Calculated properties

Cd3ZnS4 in R-3m, at 4 GPa / r2SCAN meta-GGA / lattice constant a: 3.730 Å / lattice constant c: 36.84 Å / density: 5.957 g/cm³ / mean distance to the nearest neighbour: 2.626 Å / shortest distance from Zn to its first shell of neighbours: 2.547 Å / longest distance from Zn to its first shell of neighbours: 2.547 Å
CoNb4NiW2 in R-3m, (0001) plane strained biaxially by +1% / r2SCAN meta-GGA / density of states within about 0.2 eV of the Fermi level: 0.828 states/eV per atom / spin polarisation near the Fermi level: 2.43 % / largest spin moment on one atom: 1.654 μB / energy relative to the unstrained cell: 2.169 meV/atom / mean in-plane stress, positive in tension: 2.667 GPa
Cr3FeNb2 in R-3m / optPBE-vdW / net magnetic moment: 0.21 μB per atom
InKSe2 in R-3m / DFT (PBEsol) / formation energy: -0.85 eV per atom
BaSrCrSnO6 in F-43m / GAM / formation energy: -1.90 eV per atom
Ba2CaB6O12 in R-3 / r²SCANh / theoretical band gap: 6.45 eV [experiment: optical gap 6.97 eV (single crystal, UV transmission cutoff)]
Co4Ge in C2/c, spins ferromagnetic / r2SCAN meta-GGA / net magnetic moment: 1.28 μB per atom
Sr2Mn4Si3Ge in Amm2, at 8 GPa / r2SCAN meta-GGA (remark: doubtful: the cells may be in different spin or electronic states, so their differences needn't come from the stated change) / density of states within about 0.2 eV of the Fermi level: 0.461 states/eV per atom / spin polarisation near the Fermi level: -34.15 % / largest spin moment on one atom: 2.519 μB
Ta2CoCu in I4/mmm / HSE06 hybrid DFT / formation energy: 0.22 eV per atom
β-V2O5 in P21/m, -1% biaxial strain in the (001) plane / rSCAN / theoretical smallest direct gap: 2.010 eV [experiment: unstrained V2O5 (Pmmn): smallest direct gap 2.3 eV (powder, diffuse reflectance)]
Mo4SnV in Cmmm, at a pressure of 1.5 GPa / optB88-vdW / density of states within about 0.2 eV of the Fermi level: 1.010 states/eV per atom
NNa3O3Se in R3c / DFT (PBEsol) / shear modulus (Hill average): 14.51 GPa / Young's modulus (Hill average): 38.27 GPa / elastic constant C11: 42.47 GPa / elastic constant C12: 25.97 GPa / elastic constant C13: 28.55 GPa